Within TPSS, the point defect Fe_Ta (site 2 of 2) in strontium tantalum oxide (SrTa4O11) in P6322, No. 182 (1 out of 8) is found to have a calculated widest band gap in the vicinity of the Fermi level of 0.805 eV and a calculated E_LUMO − E_HOMO of 0.805 eV.
The point defect Ti_Sc in delafossite ScCuO2 in R-3m, No. 166 (1 out of 13) was studied in HISS, where its calculated E_LUMO − E_HOMO equals 3.502 eV, its total magnetization of the cell equals 1 Bohr magnetons and its largest on-site spin moment equals 0.795 Bohr magnetons.
Within DFT (r2SCAN), the (100) surface plane of Fe-Ir compound Fe7Ir in I4/mmm, No. 139 (t_film = 8.0 Å) is found to have a net magnetic moment μ of 2.60 μB/atom.
Within DFT (PBEsol), uranium ruthenium carbide (U2RuC2) in I4/mmm, No. 139 is found to have a calculated band gap of 0.00 eV.
Within DFT (PBEsol), the point defect Co_Ni (site 1 of 2) in calcium nickel oxide (CaNi4O8) in R-3m, No. 166 (1 out of 8) is found to have a DOS within ~0.4 eV of EF of 0.606 states/eV per atom, a spin polarisation in the vicinity of the Fermi level of 28.03 %, a total magnetization of the cell of 2.564 Bohr magnetons and a largest on-site spin moment of 1.314 Bohr magnetons.
The (001) surface plane of Sr-Rh-Pt compound Sr4RhPt in C2/c, No. 15 (t_film = 11.1 Å) was studied in vdW-DF2, where its DOS within ~0.2 eV of EF equals 0.555 states/eV per atom.
Within hybrid DFT (HSE06), L21 HfPd2Sn (110) (t_film = 11.5 Å) is found to have a DOS within ~0.2 eV of EF of 0.389 states/eV per atom.
Within r2SCAN+rVV10, PbMnBr4 in P2/m is found to have a volume per atom of 30.7 Å3/atom.
Cd substituting for Zn (site 2 of 2) in MgZn2O3 in P21/m (1 in 8) was studied in r2SCAN0, where its calculated widest band gap in the vicinity of the Fermi level equals 4.480 eV and its calculated E_LUMO − E_HOMO equals 4.480 eV. Experimentally, MgZn2O3 (alloy, P63mc) has a band gap of 3.99 eV (film, optical transmission).
Within HISS, La2Ni2GeSi in P4mm, No. 99 is found to have a DOS within ~0.4 eV of EF of 0.484 states/eV per atom.
the Ti-Ag compound Ti4Ag3 in I4/mmm, No. 139 was studied in EAM (force field), where its incompressibility equals 96 GPa.
The neutral point defect Sb_Cd in barium calcium cadmium antimonide (BaCaCdSb2) in Cmc21, No. 36 (30-atom supercell, referenced to the pure elements) was studied in DFT (LDA) (remark: doubtful: it includes the strain energy of another functional's geometry), where its ΔEf equals 1.37 eV.
Hf4SiP in P4/mcc was studied in rev-vdW-DF2, where its DOS within ~0.4 eV of EF equals 0.393 states/eV per atom.
magnesium iridium oxide (MgIrO4) in P21/c, No. 14 was studied in DFT (PBEsol), where its DOS within ~0.4 eV of EF equals 0.655 states/eV per atom.
Within rMS-RPBEl, the (101) surface plane of barium rhodium boride (BaRh2B2) in I4/mmm, No. 139 (t_film = 11.0 Å) (remark: doubtful: it includes the strain energy of another functional's geometry) is found to have an E_surf of 1.41 J/m².
Within WC, strontium zinc oxide (SrZnO2) in Cmcm, No. 63 is found to have an effective mass of electrons of 0.30 m_e.